Crystal; Symmetry; System; Functional; Calculated band gap [eV]; observed
L21 Co2FeAl; -; +1.5% uniaxial strain along [111]; PBEsol; 0.00; -
Ba2MnH7; Cm; -; MS-B86bl; 1.36; -
BaSr3Mg2Sb4; Cm; -; HSE06; 1.42; -
ordered Cd0.5Hg0.5O; P6_3/mmc; -; PBEsol+U; 0.44; -
CaAg3Ga2; Cmmm; +2% biaxial strain in the (001) plane, other dimensions held; HISS; 0.00; -
Ti2MoAl; P4/mmm; -; MS2; 0.00; -
MgZrO3; R3c; -; HSE06; 6.51; -
Ru5PdSi4; P4/mmm; -; HISS; 0.00; -
SrSnF6; P312; -; r2SCANh; 7.70; -
Ca2PtPd; Fm-3m; -; HSE06; 0.00; -
PbHfO3; R3m; -2.25% biaxial strain in the (0001) plane, other dimensions held; N12-SX; 4.25; unstrained PbHfO3 (perovskite, Pbam): band gap 3.4 eV (optical measurement)
Hf5BN4; I4/m; at 1.5 GPa; vdW-DF3-opt1; 0.00; -